According to r²SCANh, S substituting for O in Ca4Bi2O (I4/mmm) (1 in 5) has a computed widest gap in the density of states around E_F of 1.710 eV and a computed ε(lowest unoccupied) − ε(highest occupied) of 1.710 eV. In the lab, undoped Sb2S3 (Pnma) shows a band gap of 1.62 eV. According to HSE06, Pd_Sb (5-fold site) in stibnite antimony sulfide (Pnma) (1 in 16) has a computed widest gap in the density of states around E_F of 1.183 eV, a computed ε(lowest unoccupied) − ε(highest occupied) of 1.183 eV, a M_tot per cell of 1 μB and a max. atomic spin moment m_s of 0.339 μB. At the HSE06 level, V_Zr[0] (4-fold site) in Zr3PbO8 (zirconium lead oxide) (I-42m) (24-atom cell) shows a computed widest gap in the density of states around E_F of 2.227 eV, a computed ε(lowest unoccupied) − ε(highest occupied) of 2.227 eV, a M_tot per cell of 4 μB and a max. atomic spin moment m_s of 0.846 μB. Experiment gives undoped MgCu2SiS4 (Pmn21) a band gap of 3.2 eV (powder, UV/Vis/NIR diffuse reflectance). According to TASK, Pt_Cu in wurtzite-stannite MgCu2SiS4 (25% Pt) has a computed widest gap in the density of states around E_F of 2.643 eV and a computed ε(lowest unoccupied) − ε(highest occupied) of 0.000 eV. According to HSE06, Zn_Al (site 2 of 2) in Al2B4N5As (R3) (1 in 8) has a computed widest gap in the density of states around E_F of 3.409 eV, a computed ε(lowest unoccupied) − ε(highest occupied) of 0.879 eV, a M_tot per cell of 1 μB and a max. atomic spin moment m_s of 0.230 μB. At the HSE06 level, V_Sr[0] in Sr2FeAs2O6 (C2/m) (33-atom cell) (remark: doubtful: the result may owe much to the strain of another method's geometry) shows a computed widest gap in the density of states around E_F of 1.365 eV and a computed ε(lowest unoccupied) − ε(highest occupied) of 0.472 eV. At the HSE06 level, a sheet of InCrS3 shows a computed widest gap in the density of states around E_F of 2.192 eV, a computed ε(lowest unoccupied) − ε(highest occupied) of 2.192 eV and a max. atomic spin moment m_s of 3.100 μB. As measured, undoped CdSe (zincblende, F-43m) has a band gap of 1.7 eV (300 K). According to r²SCAN0, Mg substituting for Cd in zinc-blende CdSe (F-43m) (1 in 16) has a computed widest gap in the density of states around E_F of 2.547 eV and a computed ε(lowest unoccupied) − ε(highest occupied) of 2.547 eV. According to B3PW91, Tl_In in Sr3In2P4 (strontium indium phosphide) (Pnnm) (25% Tl) has a computed widest gap in the density of states around E_F of 1.507 eV and a computed ε(lowest unoccupied) − ε(highest occupied) of 1.507 eV. Experimentally, undoped WO3 (P21/c) has a band gap of 2.7 eV. According to PBE0, S_O (next to 1 W) in tungsten(VI) oxide (P63/mcm) (1 in 18) has a computed widest gap in the density of states around E_F of 2.921 eV and a computed ε(lowest unoccupied) − ε(highest occupied) of 2.921 eV. According to HSE06, C_P (next to 4 Ga) in ordered Ga0.75Al0.25P0.5As0.5 (Pm) (1 in 8) has a computed widest gap in the density of states around E_F of 1.836 eV and a computed ε(lowest unoccupied) − ε(highest occupied) of 0.000 eV. According to PBEsol, S_Se[0] (site 2 of 4) in Mg3Cd3S2Se4 (Cm) (36-atom cell) has a computed widest gap in the density of states around E_F of 1.600 eV and a computed ε(lowest unoccupied) − ε(highest occupied) of 1.600 eV. At the SOGGA11-X level, K2SnZrSe4 (potassium tin zirconium selenide) (P2/m) (remark: doubtful) shows a computed widest gap in the density of states around E_F of 2.002 eV and a computed ε(lowest unoccupied) − ε(highest occupied) of 2.002 eV. As measured, undoped GeBi4Te7 (P-3m1) has a band gap of 0.22 eV (0 K, intrinsic conductivity against temperature). At the DD-RSH-CAM level, Pt substituting for Bi (site 2 of 2) in GeBi4Te7 (P-3m1) (1 in 12) shows a computed widest gap in the density of states around E_F of 0.243 eV, a computed ε(lowest unoccupied) − ε(highest occupied) of 0.000 eV, a M_tot per cell of 1 μB and a max. atomic spin moment m_s of 0.304 μB. According to HSE06, Pt substituting for In in In2Si2O7 (Fd-3m) (1 in 8) has a computed widest gap in the density of states around E_F of 2.494 eV, a computed ε(lowest unoccupied) − ε(highest occupied) of 2.494 eV, a M_tot per cell of 1 μB and a max. atomic spin moment m_s of 0.553 μB. At the HSE06 level, Al_i[0] in ordered In0.125Al0.875P0.5As0.5 (Pm) (32-atom cell) shows a computed widest gap in the density of states around E_F of 0.566 eV and a computed ε(lowest unoccupied) − ε(highest occupied) of 0.000 eV. Experiment gives GaS (P63/mmc) a band gap of 2.5 eV. At the r²SCAN+D3(BJ) level, β-GaS (P63/mmc) shows a computed widest gap in the density of states around E_F of 1.945 eV and a computed ε(lowest unoccupied) − ε(highest occupied) of 1.945 eV. At the r2SCAN level, Sc3InAl2N6 (scandium indium aluminum nitride) (P-3m1) shows a computed widest gap in the density of states around E_F of 1.549 eV and a computed ε(lowest unoccupied) − ε(highest occupied) of 1.549 eV. According to evGW0@r²SCAN, V_I[0] in Ba2CN2BrI (Cm) (28-atom cell) has a computed widest gap in the density of states around E_F of 2.637 eV and a computed ε(lowest unoccupied) − ε(highest occupied) of 1.984 eV. According to PBEsol+D3, BaGeAs2O8 (C2/m) has a computed widest gap in the density of states around E_F of 3.067 eV and a computed ε(lowest unoccupied) − ε(highest occupied) of 3.067 eV. According to TPSSh, Cd_V in V2SiO5 (I41/amd) (1 in 8) has a computed widest gap in the density of states around E_F of 0.659 eV, a computed ε(lowest unoccupied) − ε(highest occupied) of 0.659 eV, a M_tot per cell of 13 μB and a max. atomic spin moment m_s of 1.956 μB. In the lab, undoped YVO4 (zircon, I41/amd) shows a band gap of 3.8 eV (single crystal, optical absorption and reflectance). According to r²SCAN0, Ir_V in scheelite-type yttrium orthovanadate (12.5% Ir) has a computed widest gap in the density of states around E_F of 3.724 eV and a computed ε(lowest unoccupied) − ε(highest occupied) of 3.724 eV. Experiment gives undoped Cu2ZnGeS4 (stannite, I-42m) a band gap of 2.25 eV (300 K, direct). At the HSE06 level, Ga_Ge in stannite-type copper zinc germanium sulfide (1 in 5) shows a computed widest gap in the density of states around E_F of 1.690 eV and a computed ε(lowest unoccupied) − ε(highest occupied) of 0.000 eV. According to HSE06, Ga substituting for Ge in Na2GeS3 (P21/c) (25% Ga) has a computed widest gap in the density of states around E_F of 3.040 eV, a computed ε(lowest unoccupied) − ε(highest occupied) of 0.395 eV, a M_tot per cell of 1 μB and a max. atomic spin moment m_s of 0.419 μB. Measurements on undoped SiO2 (phase not stated) find a band gap of 9.0 eV (300 K). According to B3PW91, Pd substituting for Si (site 1 of 2) in SiO2 (C2/m) (1 in 12) has a computed widest gap in the density of states around E_F of 3.290 eV, a computed ε(lowest unoccupied) − ε(highest occupied) of 2.248 eV, a M_tot per cell of 2 μB and a max. atomic spin moment m_s of 0.807 μB. According to B3LYP, As_O (next to 4 Sc) in scandium dioxide (C2/m) (1 in 16) has a computed widest gap in the density of states around E_F of 2.035 eV, a computed ε(lowest unoccupied) − ε(highest occupied) of 2.035 eV, a M_tot per cell of 1 μB and a max. atomic spin moment m_s of 0.175 μB. According to HSE06, Na substituting for Li in LiN3 (C2/m) (1 in 12) has a computed widest gap in the density of states around E_F of 5.080 eV and a computed ε(lowest unoccupied) − ε(highest occupied) of 5.080 eV. At the PBE0 level, Cd3Zn3S2Se4 (Cm) shows a computed widest gap in the density of states around E_F of 2.796 eV and a computed ε(lowest unoccupied) − ε(highest occupied) of 2.796 eV. According to LDA, V_Na[0] in ilmenite-type sodium manganese trichloride (30-atom cell) has a computed widest gap in the density of states around E_F of 1.496 eV and a computed ε(lowest unoccupied) − ε(highest occupied) of 0.000 eV. Experiment gives undoped MgSe (zinc blende, F-43m) a band gap of 4.05 eV (300 K). According to HSE06, Sb substituting for Mg in wurtzite MgSe (P63mc) (1 in 24) has a computed widest gap in the density of states around E_F of 1.346 eV, a computed ε(lowest unoccupied) − ε(highest occupied) of 1.346 eV, a M_tot per cell of 1 μB and a max. atomic spin moment m_s of 0.404 μB. According to HSE06, Cs_K in K2HfH6 (potassium hafnium hydride) (P-62m) (1 in 12) has a computed widest gap in the density of states around E_F of 4.759 eV and a computed ε(lowest unoccupied) − ε(highest occupied) of 4.759 eV. Experimentally, undoped Mg2Si (Fm-3m) has a band gap of 0.71 eV (polycrystal). According to HSE06, Lu substituting for Mg in Mg2Si (Fm-3m) (1 in 32) has a computed widest gap in the density of states around E_F of 0.656 eV and a computed ε(lowest unoccupied) − ε(highest occupied) of 0.000 eV.